Simulation summary

rubidium nickel oxide (RbNiO₂) (C2/m)
functional: r2SCAN+rVV10
volume: 18.8 Å³ per atom

uranium ruthenium germanide (URuGe) (Pnma)
functional: r2SCAN
volume: 18.8 Å³ per atom

lithium copper nitride (Li₂CuN) (Cmcm)
functional: HSE06
volume: 10.6 Å³ per atom

Gd2HgO4 (P-3m1)
functional: r2SCAN
volume: 16.5 Å³ per atom

Li4Co3CrO8 (R-3m)
functional: r2SCAN+U
volume: 8.1 Å³ per atom

radium lead fluoride (RaPbF₄) (P4/nmm)
functional: r2SCAN+rVV10
volume: 17.7 Å³ per atom

Tl2Fe3Mo2O11 (C2)
functional: r2SCAN
volume: 18.0 Å³ per atom

CsBF4 (Pnma)
functional: r2SCAN
volume: 17.7 Å³ per atom
experiment: volume = 18.14 Å³/atom (diffraction)

potassium zinc arsenide (KZn₄As₃) (P4/mmm)
functional: r2SCAN
volume: 21.8 Å³ per atom

KOs₂O₅(OH) (C2)
functional: r2SCAN+rVV10
volume: 13.3 Å³ per atom

barium titanium sulfide (P6₃mc)
functional: HSEsol
volume: 22.4 Å³ per atom
experiment: BaTiS3 (P63/mmc): volume = 22.92 Å³/atom (diffraction)

barium cobalt oxide (Ba₂Co₂O₅) (Amm2)
functional: r2SCAN+U
volume: 14.7 Å³ per atom